Calculated properties

According to HSE06, MgScAlTe4 (space group No. 82) has a lattice constant a of 6.211 Å, a lattice constant c of 12.62 Å, a density of 4.140 g/cm³, a mean distance to the nearest neighbour of 2.681 Å, a shortest distance from Sc to its first shell of neighbours of 2.800 Å and a longest distance from Sc to its first shell of neighbours of 2.800 Å.

At the r2SCAN level, LaMnAl6 (space group P4/mmm) (no spin) shows a lattice constant a of 4.244 Å, a lattice constant c of 8.425 Å, a density of 3.894 g/cm³ and a mean distance to the nearest neighbour of 2.590 Å.

According to r2SCAN+rVV10, ZrMo2S8 (space group No. 12) has a lattice constant a of 10.91 Å, a lattice constant b of 7.449 Å, a lattice constant c of 6.178 Å, a density of 3.579 g/cm³, a mean distance to the nearest neighbour of 2.239 Å and a β of the conventional cell of 94.60 °.

According to PBEsol, KCNS (space group No. 57) has a lattice constant a of 6.661 Å, a lattice constant b of 6.570 Å, a lattice constant c of 7.495 Å, a density of 1.968 g/cm³ and a mean distance to the nearest neighbour of 1.734 Å. In experiments on it, a = 6.66, b = 6.635, c = 7.58 Å (diffraction, on the paper's own axes) and the density is 1.89 g/cm³ (293 to 298 K).

According to HSE06, Cs2K2Zn4Sb3P (space group Cm) (+0.8% uniaxial strain along [001]) has a lattice constant a of 23.92 Å, a lattice constant b of 4.450 Å, a lattice constant c of 7.793 Å, a density of 4.242 g/cm³, a mean distance to the nearest neighbour of 2.935 Å and a shortest distance from Cs to its first shell of neighbours of 3.840 Å.

According to HSE06+D3, C6H8N10O10 (space group No. 2) ((010)-plane biaxial strain: +1.6%) has a lattice constant a of 6.805 Å, a lattice constant b of 6.677 Å, a lattice constant c of 8.307 Å, a density of 1.806 g/cm³, a mean distance to the nearest neighbour of 1.203 Å and a shortest distance from H to its first shell of neighbours of 1.021 Å. In experiments on C6H8N10O10 (P-1), a = 6.713, b = 6.77, c = 8.138 Å (173 K, X-ray diffraction, on the paper's own axes).

At the r2SCAN level, 24R-SiC shows a lattice constant a of 3.078 Å, a lattice constant c of 60.40 Å, a density of 3.224 g/cm³ and a mean distance to the nearest neighbour of 1.885 Å. In the lab, it shows a = 3.08, c = 68 Å (27R). In the lab, SiC (alpha, P63mc) shows a density of 3.15 g/cm³ (single crystal).

At the HSE06 level, BaSr3O8 (space group No. 69) (uniaxial [001] strain of -2%) shows a lattice constant a of 8.610 Å, a lattice constant b of 8.991 Å, a lattice constant c of 9.803 Å, a density of 4.623 g/cm³, a mean distance to the nearest neighbour of 1.839 Å and a shortest distance from Sr to its first shell of neighbours of 2.514 Å.

At the r2SCAN level, Nb8V (space group No. 139) (uniaxial [001] strain of -0.8%) shows a lattice constant a of 9.841 Å, a lattice constant c of 3.245 Å, a density of 8.394 g/cm³, a mean distance to the nearest neighbour of 2.791 Å, a shortest distance from Nb to its first shell of neighbours of 2.773 Å and a longest distance from Nb to its first shell of neighbours of 3.331 Å.

According to r2SCAN, Cd6S2SeTe3 (space group Cm) (+2% biaxial strain in the (001) plane) has a lattice constant a of 14.98 Å, a lattice constant b of 4.531 Å, a lattice constant c of 12.10 Å, a density of 5.352 g/cm³, a mean distance to the nearest neighbour of 2.667 Å and a shortest distance from Te to its first shell of neighbours of 2.795 Å.

According to r2SCAN+D3(BJ), TiSe2 (space group No. 186) ((0001)-plane biaxial strain: -1%) has a lattice constant a of 3.501 Å, a lattice constant c of 12.36 Å, a density of 5.210 g/cm³, a mean distance to the nearest neighbour of 2.538 Å, a shortest distance from Se to its first shell of neighbours of 2.537 Å and a longest distance from Se to its first shell of neighbours of 2.542 Å. In the lab, unstrained TiSe2 (hexagonal, P-3m1) shows a density of 5.26 g/cm³.

At the HSE06 level, Mg2Zn3S5 (space group No. 44) shows a lattice constant a of 3.894 Å, a lattice constant b of 19.55 Å, a lattice constant c of 5.511 Å, a density of 3.206 g/cm³ and a mean distance to the nearest neighbour of 2.367 Å.

At the r2SCAN level, RuPd8 (space group No. 139) shows a lattice constant a of 8.305 Å, a lattice constant c of 3.906 Å, a density of 11.74 g/cm³ and a mean distance to the nearest neighbour of 2.741 Å.

At the r2SCAN level, KFeSe2 (space group C2/c) (-0.75% biaxial strain in the (001) plane) shows a lattice constant a of 7.293 Å, a lattice constant b of 11.68 Å, a lattice constant c of 5.667 Å, a density of 3.795 g/cm³, a mean distance to the nearest neighbour of 2.622 Å and a shortest distance from K to its first shell of neighbours of 3.423 Å.

According to r2SCAN, Y6ScInN8 (space group No. 10) has a lattice constant a of 5.928 Å, a lattice constant b of 3.415 Å, a lattice constant c of 11.24 Å, a density of 5.965 g/cm³, a mean distance to the nearest neighbour of 2.391 Å and a β of the conventional cell of 99.86 °.

At the r2SCAN+D3(BJ) level, SnPt3S3Se5 (space group No. 6) shows a lattice constant a of 6.365 Å, a lattice constant b of 3.681 Å, a lattice constant c of 11.09 Å, a density of 7.636 g/cm³, a mean distance to the nearest neighbour of 2.461 Å and a β of the conventional cell of 90.07 °.

At the HSE06 level, BaTa2S6 (space group C2/m) (+2% biaxial strain in the (100) plane) shows a lattice constant a of 11.74 Å, a lattice constant b of 4.809 Å, a lattice constant c of 9.592 Å, a density of 4.614 g/cm³, a mean distance to the nearest neighbour of 2.416 Å and a shortest distance from Ta to its first shell of neighbours of 2.261 Å.

According to r2SCAN+D3(BJ), TiPtS2Se2 (space group No. 164) has a lattice constant a of 3.561 Å, a lattice constant c of 22.19 Å, a density of 6.337 g/cm³ and a mean distance to the nearest neighbour of 2.452 Å.

According to r2SCAN, FeBiO4 (space group I41/a) (at 1.5 GPa) has a lattice constant a of 5.085 Å, a lattice constant c of 11.20 Å, a density of 7.540 g/cm³, a mean distance to the nearest neighbour of 1.837 Å, a shortest distance from Fe to its first shell of neighbours of 1.753 Å and a longest distance from Fe to its first shell of neighbours of 1.753 Å.

At the PBEsol level, PuGa2 (space group No. 191) ((11-20)-plane biaxial strain: +2.25%) shows a lattice constant a of 4.570 Å, a lattice constant c of 3.333 Å, a density of 10.77 g/cm³, a mean distance to the nearest neighbour of 2.751 Å, a shortest distance from Ga to its first shell of neighbours of 2.587 Å and a longest distance from Ga to its first shell of neighbours of 2.667 Å. When unstrained PuGa2 (AlB2 type, P6/mmm) is measured, a = 4.246, c = 4.119 Å and the density is 9.77 g/cm³ (X-ray).

At the HSE06+D3 level, In2AlTeSe2 (space group No. 8) shows a lattice constant a of 20.96 Å, a lattice constant b of 4.026 Å, a lattice constant c of 9.003 Å, a density of 4.917 g/cm³, a mean distance to the nearest neighbour of 2.615 Å and a β of the conventional cell of 105.4 °.

According to r2SCAN, TaHf7N4 (space group No. 156) ((0001)-plane biaxial strain: -0.8%) has a lattice constant a of 3.175 Å, a lattice constant c of 20.60 Å, a density of 13.72 g/cm³, a mean distance to the nearest neighbour of 2.240 Å, a shortest distance from N to its first shell of neighbours of 2.203 Å and a longest distance from N to its first shell of neighbours of 2.265 Å.

At the r2SCAN level, Fe3Pd3Mn2 (space group No. 47) ((001)-plane biaxial strain: +0.8%) (remark: not the ground state) shows a lattice constant a of 3.537 Å, a lattice constant b of 3.972 Å, a lattice constant c of 8.079 Å, a density of 8.731 g/cm³, a mean distance to the nearest neighbour of 2.659 Å and a shortest distance from Fe to its first shell of neighbours of 2.659 Å.

According to HSE06, Ag2MgSiO4 (space group No. 82) (under 6 GPa) has a lattice constant a of 4.909 Å, a lattice constant c of 8.252 Å, a density of 5.546 g/cm³, a mean distance to the nearest neighbour of 1.842 Å, a shortest distance from Mg to its first shell of neighbours of 1.915 Å and a longest distance from Mg to its first shell of neighbours of 1.915 Å.